formula	symmetry	case	experiment	theory	mean atomic volume [Å³ per atom]
AlB2-type YB$_2$	-	-	volume 11.98 Å³/atom (diffraction)	DFT-LDA	11.5
GaAl2P2As	P3m1	+2% biaxial strain in the (0001) plane	-	PET-MAD-S 1.6 (machine-learned potential)	21.9
RhCuAl$_2$	P4/mmm	-	-	PET-OMat-S (machine-learned potential)	13.4
Zn$_2$SSe	P$\bar{4}$m2	-	-	PET-OMAD-S (machine-learned potential)	20.7
hexagonal Na$_3$P	-	-	volume 23.32 Å³/atom (165 K, diffraction)	DFT (PBEsol)	22.9
rock-salt NbC	Fm$\bar{3}$m	ε$_{biax}$ = +0.8% in the (001) plane	unstrained NbC (Fm-3m): volume 11.16 Å³/atom (diffraction)	PET-OMat-S (machine-learned potential)	11.6
zinc-blende AlP	F-43m	at 8 GPa	-	PET-MAD-S 1.6 (machine-learned potential)	18.9
LiC	Immm	-	volume 11.99 Å³/atom (diffraction)	PBE+D3	11.6
B2 ZrRu	Pm$\bar{3}$m	pressure: 6 GPa	ZrRu (Pm-3m) at ambient pressure: volume 17.16 Å³/atom (diffraction)	r2SCAN meta-GGA	16.8
delafossite CuInO$_2$	R$\bar{3}$m	pressure: 6 GPa	CuInO2 (R-3m) at ambient pressure: volume 13.60 Å³/atom (diffraction)	DFT (PBE)	13.6
InGa2N3	I-4m2	-	-	AM05	12.9
Sn$_4$TeSe$_3$	Pm$\bar{3}$m	-	-	PET-OMAD-S (machine-learned potential)	27.7